Computed values

Within r2SCAN+rVV10, WSn3S6Te2 (space group P3m1) (remark: without LO-TO splitting) is found to have a maximum zone-center phonon frequency (no LO-TO splitting) of 372 cm^-1.

Within SevenNet-0+D3(BJ) (machine-learned potential), zircon-type lutetium orthovanadate (space group I41/amd) (under biaxial strain of +0.8% in the (001) plane) (remark: without LO-TO splitting) is found to have a maximum zone-center phonon frequency (no LO-TO splitting) of 878 cm^-1. When unstrained LuVO4 (I41/amd) is measured, the highest zone-centre phonon is 899 cm⁻¹ (Raman).

ordered Mg0.4Zn0.6Se (space group R3m) was studied in DFT (PBEsol) (remark: without LO-TO splitting), where its maximum zone-center phonon frequency (no LO-TO splitting) equals 325 cm^-1.

ε1-copper germanide (space group Pmmn) was studied in DFT (PBEsol) (remark: without LO-TO splitting), where its maximum zone-center phonon frequency (no LO-TO splitting) equals 244 cm^-1.

MnBa2H7 (space group Cm) (lattice parameters set to Ba2ReH7 values) was studied in DFT (PBEsol) (remark: without LO-TO splitting), where its maximum zone-center phonon frequency (no LO-TO splitting) equals 1841 cm^-1.

Within HSE06 hybrid DFT, BaEu3Zn2 (space group P4mm) (remark: without LO-TO splitting) is found to have a maximum zone-center phonon frequency (no LO-TO splitting) of 110 cm^-1.

Within HSE12s, GaZn2SrSi (space group I4mm) (remark: without LO-TO splitting) is found to have a maximum zone-center phonon frequency (no LO-TO splitting) of 314 cm^-1.

Cu2CaAs2 (space group P-3m1) was studied in PET-OMat-S (machine-learned potential) (remark: without LO-TO splitting), where its maximum zone-center phonon frequency (no LO-TO splitting) equals 206 cm^-1.

GeNb3C3Sn (space group Pmm2) was studied in r2SCAN+rVV10 (remark: without LO-TO splitting), where its maximum zone-center phonon frequency (no LO-TO splitting) equals 667 cm^-1.

Within r2SCAN meta-GGA, ordered Mg0.2Hg0.6Zn0.2Te (space group R3m) (remark: doubtful: differences from other cells or methods may come from unequal k-meshes, smearings or other settings; without LO-TO splitting) is found to have a maximum zone-center phonon frequency (no LO-TO splitting) of 261 cm^-1.

beta-magnesium silicide (pressurized to 1.5 GPa) was studied in SG4 (remark: without LO-TO splitting), where its maximum zone-center phonon frequency (no LO-TO splitting) equals 299 cm^-1. When Mg2Si (Fm-3m) at ambient pressure is measured, the highest zone-centre phonon is 266.9 cm⁻¹ (300 K, infrared-active TO mode).

TiGaB (space group P-6m2) was studied in DFT-LDA (remark: without LO-TO splitting), where its maximum zone-center phonon frequency (no LO-TO splitting) equals 653 cm^-1.